Calculated properties

[hybrid DFT (HSE06)] tetragonal Fe1 Y3 Zn2 (space group P4/mmm, #123) (remark: doubtful: the cell isn't fully relaxed; without LO-TO splitting): highest phonon wavenumber at q = 0 (without LO–TO splitting) = 183 cm-1
[PBE0] hexagonal Al1 As1 H1 Na1 (space group P6₃mc, #186), at 3 GPa (remark: without LO-TO splitting): highest phonon wavenumber at q = 0 (without LO–TO splitting) = 1724 cm-1
[PET-OMat-S (machine-learned potential)] BaCrNiAs2 (space group I-4m2), +2.4% biaxial strain in the (100) plane (remark: without LO-TO splitting): highest phonon wavenumber at q = 0 (without LO–TO splitting) = 270 cm-1
[DFT-PBEsol] tetragonal Cu1 Mo1 Ni1 Ti3 (space group I4/mmm, #139), +2% biaxial strain in the (110) plane, other dimensions held (remark: without LO-TO splitting): highest phonon wavenumber at q = 0 (without LO–TO splitting) = 274 cm-1
[DFT (r2SCAN)] tetragonal Al1 Pd1 Rh1 Zn1 (space group P4mm, #99), -1.5% uniaxial strain along [110] (remark: without LO-TO splitting): highest phonon wavenumber at q = 0 (without LO–TO splitting) = 335 cm-1
[DFT (r2SCAN)] Cd4Mg2Se5Te (space group P3m1), at 0.5 GPa (remark: without LO-TO splitting): highest phonon wavenumber at q = 0 (without LO–TO splitting) = 299 cm-1
[DFT-PBEsol] monoclinic P5 Y1 (space group P2₁/m, #11) (remark: without LO-TO splitting): highest phonon wavenumber at q = 0 (without LO–TO splitting) = 494 cm-1
[DFT-PBEsol] tetragonal Bi2 Mg4 O1 (space group I4/mmm, #139) (remark: without LO-TO splitting): highest phonon wavenumber at q = 0 (without LO–TO splitting) = 340 cm-1
[SevenNet-l3i5 (machine-learned potential)] Na2PbGeSe4 (space group Cm), +0.75% biaxial strain in the (010) plane (remark: without LO-TO splitting): highest phonon wavenumber at q = 0 (without LO–TO splitting) = 255 cm-1
[DFT (r2SCAN)] HfTiAu2 (space group P4mm), at 7.5 GPa (remark: without LO-TO splitting): highest phonon wavenumber at q = 0 (without LO–TO splitting) = 272 cm-1
[BLYP] cubic Ag1 Ba1 Bi1 Sr1 (space group F-43m, #216), at 4 GPa (remark: without LO-TO splitting): highest phonon wavenumber at q = 0 (without LO–TO splitting) = 103 cm-1
[PET-MAD-S 1.6 (machine-learned potential)] RaNaSF (space group P4/nmm) (remark: without LO-TO splitting): highest phonon wavenumber at q = 0 (without LO–TO splitting) = 284 cm-1
[hybrid DFT (HSE06)] WSnO4 (space group Pnna), +0.75% biaxial strain in the (100) plane (remark: doubtful: the cell may not be fully relaxed; without LO-TO splitting): highest phonon wavenumber at q = 0 (without LO–TO splitting) = 999 cm-1; vs experimental value: unstrained WSnO4 (Pnna): highest zone-centre phonon = 778 cm⁻¹ (powder, micro-Raman spectroscopy)
[PET-OMAD-S (machine-learned potential)] orthorhombic Pb1 Se3 Te1 Zn3 (space group Pmm2, #25) (remark: without LO-TO splitting): highest phonon wavenumber at q = 0 (without LO–TO splitting) = 209 cm-1
[PET-OMat-S (machine-learned potential)] orthorhombic P1 Sc2 Sn1 (space group Cmcm, #63), on the lattice of Sc2GaP (remark: without LO-TO splitting): highest phonon wavenumber at q = 0 (without LO–TO splitting) = 397 cm-1
[DFT (r2SCAN)] rhombohedral Ba1 Pt3 (space group R-3m, #166), -4.5% uniaxial strain along [11-20], other dimensions held (remark: without LO-TO splitting): highest phonon wavenumber at q = 0 (without LO–TO splitting) = 208 cm-1
[PET-OMAD-S (machine-learned potential)] orthorhombic As1 B1 In1 P1 (space group Pmm2, #25) (remark: without LO-TO splitting): highest phonon wavenumber at q = 0 (without LO–TO splitting) = 770 cm-1
[DFT (r2SCAN)] monoclinic Al1 As1 Ga2 Te3 (space group Cm, #8) (remark: without LO-TO splitting): highest phonon wavenumber at q = 0 (without LO–TO splitting) = 364 cm-1
[DFT (r2SCAN)] monoclinic Ca1 Cl1 In1 O2 (space group C2/m, #12) (remark: without LO-TO splitting): highest phonon wavenumber at q = 0 (without LO–TO splitting) = 589 cm-1
[DFT-PBEsol] triclinic Mo1 Ta1 W8 (space group P-1, #2) (remark: without LO-TO splitting): highest phonon wavenumber at q = 0 (without LO–TO splitting) = 254 cm-1
[DFT-PBEsol] rhombohedral Al2 In1 N5 Sc2 (space group R-3m, #166), -3.6% biaxial strain in the (0001) plane (remark: without LO-TO splitting): highest phonon wavenumber at q = 0 (without LO–TO splitting) = 760 cm-1
[PET-OMAD-S+D3(BJ) (machine-learned potential)] AuCN (space group P6mm) (remark: doubtful: it relaxed to a cell whose proportions differ from the given one's by over 8%; without LO-TO splitting): highest phonon wavenumber at q = 0 (without LO–TO splitting) = 2252 cm-1; vs experimental value: highest zone-centre phonon = 2236 cm⁻¹ (powder, infrared spectroscopy)
[r2SCAN+rVV10] TiSeTe (space group P3m1), on the lattice of MnSeTe (remark: without LO-TO splitting): highest phonon wavenumber at q = 0 (without LO–TO splitting) = 288 cm-1
[DFT (r2SCAN)] orthorhombic Cu1 O3 Sr2 (space group Immm, #71), +1% uniaxial strain along [001] (remark: without LO-TO splitting): highest phonon wavenumber at q = 0 (without LO–TO splitting) = 532 cm-1